Within DFT-PBEsol, rhombohedral CsAuF6 (space group R-3) (-2% biaxial strain parallel to (10-10)) (remark: without LO-TO splitting) is found to have a highest-frequency Γ mode without LO–TO splitting of 615 cm^-1. Measurements on unstrained CsAuF6 (R-3) find a highest zone-centre phonon of 640 cm⁻¹ (powder, infrared absorption).

ZrTi2AgN (space group P4/mmm) was studied in DFT-PBEsol, where its DOS near EF (about ±0.2 eV) equals 0.865 states/eV per atom, its G_VRH equals 87.83 GPa, its Hill Young's modulus EH equals 225.2 GPa, its single-crystal elastic constant C11 equals 313.3 GPa, its single-crystal elastic constant C12 equals 110.9 GPa and its single-crystal elastic constant C13 equals 89.04 GPa.

Within PET-MAD-S 1.6 (machine-learned potential), triclinic ZnGa2STe2Se (space group P1) ((100) biaxial strain, ε∥ = +1.6%, ε⊥ = 0) is found to have an elastic strain energy of 4.004 meV per atom and an average in-plane normal stress (+ tensile, − compressive) of 1.450 GPa.

monoclinic InGaSTe2 (space group Cc) (-0.5% biaxial strain parallel to (001)) was studied in DFT-r2SCAN, where its lowest zone-center optical phonon frequency (negative if imaginary) equals 40.14 cm^-1, its direction-averaged optical dielectric constant equals 7.314 and its zero-frequency electronic refractive index (directional average) equals 2.704.

cubic Ca3Y (space group Pm-3m) was studied in DFT-HSE06 (remark: without LO-TO splitting), where its highest-frequency Γ mode without LO–TO splitting equals 177 cm^-1.

B2 YCd (space group Pm-3m) was studied in DFT-HSE06, where its atomic volume equals 26 A^3/atom. Experimentally, it has a volume of 25.72 Å³/atom (diffraction).

hexagonal SrAg5 (space group P6/mmm) was studied in DFT-HSE06, where its formation energy per atom equals -0.2 eV atom⁻¹.

TaNiCo4 (space group F-43m) was studied in DFT-PBEsol, where its mass density equals 11.51 g/cc, its ⟨dNN⟩ equals 2.419 Å, its unit-cell edge length a equals 6.497 Å and its average nearest-neighbor distance at the 16-coordinate Ni site equals 2.722 Å.

cubic CaMgAl4 (space group F-43m) was studied in revTPSS, where its atomic volume equals 20 A^3/atom.

Within GW (G0W0 from r2SCAN), Mg2CdZn2Se5 (space group R3m) (+1% biaxial strain in the (0001) plane) is found to have a calculated band gap Eg of 2.4 eV.

Within DFT-PBEsol, tetragonal Cd4S2SeTe (space group P-4m2) is found to have an atomic volume of 28 A^3/atom.

Fe2Co3Ge (space group P-3m1) was studied in WC, where its net spin moment equals 1.7 μB/atom.

Within DFT (LDA), monoclinic Mg3CdS3Se (space group Cm) is found to have an atomic volume of 24 A^3/atom.

Within DFT-r2SCAN, NbCoGa2 (space group P4/mmm) (-2% uniaxial strain along [100]) is found to have a unit-cell edge length c of 6.730 Å, a mass density of 8.725 g/cc, a ⟨dNN⟩ of 2.554 Å, a shortest Nb nearest-neighbour distance of 2.829 Å, a largest Nb–ligand distance in the first coordination shell of 2.905 Å and a mean transverse normal strain of 0.651 %.

Within r2SCAN+SOC, VNbWC3 (space group I4mm) is found to have a calculated band gap Eg of 0.0 eV.

orthorhombic Sr2MnO3 (space group Immm) (+0.5% [010] uniaxial strain) was studied in rigid-ion Morse (force field) (remark: doubtful: it relaxed to a cell whose proportions differ from the given one's by over 8%), where its lowest zone-center optical phonon frequency (negative if imaginary) equals -39.10 cm^-1.

Within DFT-PBEsol, tetragonal ScZnAg2 (space group P4mm) is found to have a bulk modulus B0 of 99 GPa.

monoclinic HfMnAu4 (space group C2/m) (strained +4.5% in shear between [010] and [100]) was studied in DFT-r2SCAN, where its DOS near EF (about ±0.2 eV) equals 0.322 states/eV per atom, its spin polarisation near the Fermi level equals 19.14 %, its largest on-site spin moment equals 4.348 μB, its elastic strain energy equals 7.823 meV per atom and its shear stress component equals 3.121 GPa.

Within MN15, monoclinic KSeO2F (space group P21/m) (+1.6% uniaxial deformation along [100], cell otherwise fixed) is found to have a calculated band gap Eg of 7.2 eV.

Within vdW-DF-cx, hexagonal VPtSi (space group P63/mmc) is found to have a net spin moment of 0.2 μB/atom.

tetragonal Mg3Ru2Ag (space group P4/mmm) was studied in SevenNet-l3i5 (machine-learned potential), where its atomic volume equals 16 A^3/atom.

tetragonal Li2MgHgBi2 (space group P-4m2) was studied in DFT-HSE06, where its calculated band gap Eg equals 0.0 eV.

tetragonal TaAgAl (space group I4mm) was studied in WC, where its atomic volume equals 16 A^3/atom.

Within MACE-MPA-0 (machine-learned potential), hexagonal Mo4GeSn3 (space group P-6m2) (remark: doubtful: it relaxed to a cell whose proportions differ from the given one's by over 8%) is found to have an atomic volume of 18 A^3/atom.

Within r2SCAN+D3(BJ), KMg4As3 (space group R-3m) is found to have a total (electronic + ionic) dielectric constant of 12.

Within r2SCAN-L, rhombohedral SrVF6 (space group R-3m) (lattice fixed to that of BaVF6) is found to have a net spin moment of 0.1 μB/atom.

Y2IrAgC (space group P4/mmm) was studied in DFT-HSE06, where its DOS near EF (about ±0.2 eV) equals 0.277 states/eV per atom, its G_VRH equals 65.47 GPa, its Hill Young's modulus EH equals 166.7 GPa, its single-crystal elastic constant C11 equals 215.0 GPa, its single-crystal elastic constant C12 equals 35.02 GPa and its single-crystal elastic constant C13 equals 55.71 GPa.

Within HSEsol, NbGa (space group Cmcm) (-1% biaxial strain in the (010) plane) is found to have a calculated band gap Eg of 0.0 eV.

ZrMo4VN6 (space group R3) was studied in DFT-HSE06, where its calculated band gap Eg equals 0.0 eV.

orthorhombic Ag4Zn2InGa (space group Cmmm) was studied in DFT-HSE06, where its lowest zone-center optical phonon frequency (negative if imaginary) equals 35.70 cm^-1.

Within DFT-PBEsol, trigonal Al5BN6 (space group P31m) is found to have an atomic volume of 10 A^3/atom.

rhombohedral Sc2SiGeSe6 (space group R3) was studied in GW (G0W0 from HSE06), where its calculated band gap Eg equals 2.5 eV.